DFT results

Compound; Symmetry; Case; Method; Remark; Atomic volume [Å^3/atom]; expt.
Mg2Cd2S3Se; R3m; -; HSE; -; 24.9; -
Zr3PdNi3As4; Pm, #6; -; PET-OMat-S (machine-learned potential); -; 16.8; -
InPd6Te; P4/mmm, #123; -; SevenNet-l3i5 (machine-learned potential); -; 16.9; -
Pb3SrTa2O9; P-3m1, #164; -; GGA-PBEsol; -; 15.5; -
CsAuTeSe2; C2/c, #15; -; PET-OMat-S+D3(BJ) (machine-learned potential); -; 32.5; -
Li2MgNi3H9; P-3m1, #164; -1.5% isotropic strain within the (0001) plane; GGA-PBEsol; -; 6.7; -
CoIn3; P42/mnm, #136; [110] axis strained uniaxially by +1.5%; PET-OMat-S (machine-learned potential); -; 21.3; unstrained CoIn3 (P42/mnm): volume 20.68 Å³/atom (diffraction)
ordered Sn0.5Ge0.25Si0.25; R-3m, #166; +1.2% isotropic strain within the (11-20) plane; r²SCAN; -; 28.5; -
CdZrN2; I41/amd; -; PET-MAD-S 1.6 (machine-learned potential); -; 13.0; -
IrCo2CuAl4; R-3m, #166; -; LDA; -; 11.9; -
Mn2Ga2Se5; P-3m1; -; rVV10; not the ground state; 23.8; -
Na3SiTe3; C2/m, #12; -; GGA-PBEsol; -; 30.1; Na3SiTe3 (P21/c): volume 30.87 Å³/atom (diffraction)
YFeCo; Imma, #74; -; GGA-PBEsol; -; 15.0; -
Pd3Ni3Ge2Si2; Cm, #8; -; r²SCAN; -; 14.1; -
Cu2SrSnSe4; I-42m, #121; at a pressure of 4 GPa; MS1; -; 23.1; -
WNi2Si2; I4/mmm; -; TM; -; 12.2; -